{"compound": "S (elemental sulfur)", "space_group": "C2/c", "measured": "volume 25.31 Å³/atom (163 K, diffraction)", "method": "HSE06+D3", "volume per atom [Å^3/atom]": 27}
{"compound": "Sn3Pb3S2Te4", "space_group": "Pm", "method": "MACE-MPA-0 (machine-learned potential)", "volume per atom [Å^3/atom]": 32}
{"compound": "PbHg2BeTe4", "space_group": "R3m", "method": "PET-OMAD-S+D3(BJ) (machine-learned potential)", "volume per atom [Å^3/atom]": 32}
{"compound": "Xe (xenon)", "space_group": "P6₃/mmc", "system": "at 8 GPa", "method": "HSE06+D3", "volume per atom [Å^3/atom]": 37}
{"compound": "AsNO", "space_group": "Cc", "method": "DFT-r2SCAN", "volume per atom [Å^3/atom]": 15}
{"compound": "Rb2TiWN4", "space_group": "I-4", "system": "+1% biaxial strain in the (001) plane", "method": "DFT-PBEsol", "volume per atom [Å^3/atom]": 18}
{"compound": "CdCu₇", "space_group": "Fm3̄m", "system": "at 5 GPa", "method": "GFN1-xTB (tight binding)", "volume per atom [Å^3/atom]": 14}
{"compound": "Si₅Ge₆C", "space_group": "P3m1", "method": "MS2", "volume per atom [Å^3/atom]": 20}